First-principles data

Compound; Space group; System; Method; Remark; Result; observed
ScFeC2; P4/nmm; -; PET-OMat-S (machine-learned potential); -; ΔHf -0.3 eV per atom; -
SrCaNb2O6; Pmn21; +2.25% uniaxial strain along [010]; PBEsol; -; V/N 13 Å³ per atom; -
CuTa2O6; P42/mnm; -1.5% uniaxial strain along [110]; PET-OMat-S (machine-learned potential); -; V/N 12 Å³ per atom; -
AgGaSnSe4; Imma; -; PBEsol; -; V/N 24 Å³ per atom; -
SrLa2SnO6; R3; -1% biaxial strain in the (0001) plane; GW (G0W0@r²SCAN); -; theoretical direct band gap 5.819 eV; -
C4HP5; P21/c; -; HISS; doubtful: a missing or small moment may come from starting with too little spin, or none; theoretical energy gap 0.0 eV; -
BaCdIn; C2/m; -; r2SCAN; -; ⟨dNN⟩ (Cd site, 4-fold coordination) 3.098 Å; -
Sc5AgAu4; P4/mmm; -; LAK; doubtful: it includes the strain energy of another functional's geometry; ΔHf -0.6 eV per atom; -
L21 MnPd2In; -; +2% biaxial strain in the (001) plane; LDA; -; "electronic density of states near the Fermi level (within about 0.2 eV) 0.533 states/eV per atom; ⟨vF⟩ 5.888 10⁵ m/s; spin polarization near EF -29.83 %; max. atomic spin moment ms 3.610 μB; magneto-crystalline anisotropy energy per atom (positive values indicate an easy axis) 0.040 meV/atom; magnetocrystalline anisotropy constant K (K > 0 for an easy axis) 0.423 MJ/m³"; unstrained MnPd2In (cubic, Fm-3m): ordered moment 4.3 μB (for Mn, 4.2 K)
Ni5Au3In4; P3m1; -; LDA; -; electronic density of states near the Fermi level (within about 0.4 eV) 0.651 states/eV per atom; -
CdTiSi2O7; C2; -; GW (G0W0@HSE06); -; "theoretical direct band gap 5.769 eV; median optical transition energy 12.00 eV"; -
C3H6Cl6Si3; P-1; -; HSE06+D3(BJ); -; "theoretical direct band gap 6.775 eV; reciprocal of the direction-averaged inverse hole effective mass 2.780 m_0"; -
Ru4Rh3Co; Pm; -; PBEsol; -; "electronic density of states near the Fermi level (within about 0.2 eV) 1.112 states/eV per atom; spin polarization near EF 5.82 %; max. atomic spin moment ms 1.387 μB"; -
RbIn2TiCl6; R3; +1.5% biaxial strain in the (0001) plane; WC; -; magnetic moment per atom 0.1 Bohr magnetons per atom; -
Fe7RhNi2; P3m1; -; PET-OMat-S (machine-learned potential); -; softest optical mode frequency at q = 0 (negative if unstable) 50.94 cm⁻¹; -
FeB2; P6/mmm; -; PBEsol; -; V/N 7 Å³ per atom; volume 8.12 Å³/atom (diffraction)